Within MS2, Nb2Zn (I4/mmm) is found to have a volume per atom of 16.5 Å3/atom. PbMg5Se6 (C2/m) was studied in r2SCAN+rVV10, where its orientationally averaged effective hole mass (harmonic average) equals 0.640 m_e. Within DFT-PBEsol, Cs2AgCl (P4/mmm) (remark: without LO-TO splitting) is found to have a highest phonon wavenumber at q = 0 (without LO–TO splitting) of 107 cm-1. Within vdW-DF-C09, HfWO4 (I41md) is found to have a DOS near E_F (about ±0.4 eV) of 0.373 states/eV per atom. Within optB86b-vdW, TiZn2 (P-3m1) is found to have a DOS near E_F (about ±0.2 eV) of 0.612 states/eV per atom. SrCo2Al9 (P6/mmm) was studied in DFT (r2SCAN), where its phonon contribution to the basal-plane electrical resistivity at 300 K equals 16.23 μΩ cm, its phonon-induced electrical resistivity in the c direction at 300 K equals 8.033 μΩ cm, its electron-phonon interaction constant lambda equals 0.122 and its electron mean free path (EMFP) at 300 K equals 28.11 nm. Within hybrid DFT (HSE06), Ga4Al3PAs6 (R3m) (-1.5% uniaxial strain parallel to [0001]) (remark: without LO-TO splitting) is found to have a highest phonon wavenumber at q = 0 (without LO–TO splitting) of 418 cm-1. Within PET-MAD-S 1.6 (machine-learned potential), Au2HgGeTe4 (I-42m) is found to have a volume per atom of 31.7 Å3/atom. Within DFT-PBEsol, Ca4AsPF2 (Pmm2) is found to have a ΔH_f of -2.19 eV atom⁻¹. Within MS2, LiInP (P-3m1) (remark: doubtful: it includes the strain energy of another functional's geometry) is found to have a ΔH_f of -0.46 eV atom⁻¹. Within PBEsol+D3, potassium bisulfide (P21/m) ((001) biaxial strain, ε = -2.4%) is found to have a volume per atom of 20.8 Å3/atom. Within DFT-PBEsol, Ti4Zn3 (P6/mmm) is found to have a bulk modulus of 124 GPa. Within GAM, ordered In1.5Ga0.5NAs (Cm) ((010) biaxial strain, ε = +1%) is found to have a lowest ω_opt(Γ) (< 0 if imaginary) of 54.61 cm-1. Within HISS, ordered W1.5Mo0.5Ru (Cmmm) is found to have a computed band-gap energy of 0.00 eV. Sc2Ru2Al (Immm) was studied in hybrid DFT (HSE06), where its Θ_D (elastic) equals 307.6 K. Rb4Ta3NbO12 (Im-3m) was studied in vdW-DF2, where its volume per atom equals 14.1 Å3/atom. Nb6C3N (R3) was studied in DFT-PBEsol, where its ΔH_f equals -0.76 eV atom⁻¹. digallium pentatelluride (I4/m) (+2.4% [001] uniaxial strain, lateral dimensions fixed) was studied in DFT-PBEsol, where its ΔE vs. the undeformed cell equals 3.405 meV atom⁻¹ and its uniaxial stress (+ tensile, − compressive) equals 1.480 GPa. Within DFT (LDA), Y6AlCr2N3 (C2/m) (remark: not the ground state; doubtful: it includes the strain energy of another functional's geometry) is found to have a ΔH_f of -0.66 eV atom⁻¹. LiLa2CuO2S2 (P-4m2) ((100) biaxial strain, ε = +0.8%) was studied in r2SCAN+D4, where its ΔE vs. the undeformed cell equals 1.115 meV atom⁻¹ and its mean in-plane stress σ_∥ (positive = tensile) equals 1.304 GPa. When Ge (Fd-3m) at ambient pressure is measured, the volume is 22.63 Å³/atom (298 K, diffraction). Within DFT (r2SCAN), diamond-cubic Ge (Fd-3m) (at 1 GPa) is found to have a volume per atom of 22.5 Å3/atom. Zr4AuCu (I422) was studied in MS-PBEl, where its volume per atom equals 20.0 Å3/atom. As measured, YInO3 (hexagonal, P63cm) at ambient pressure has a static permittivity of 10 (298 K, impedance analysis). orthorhombic yttrium indate (under an applied pressure of 1.5 GPa) was studied in DFT (r2SCAN), where its static k value equals 35.4. Within hybrid DFT (HSE06), ZnZr2N (R3m) (remark: doubtful: it includes the strain energy of another functional's geometry) is found to have a ΔH_f of -1.01 eV atom⁻¹.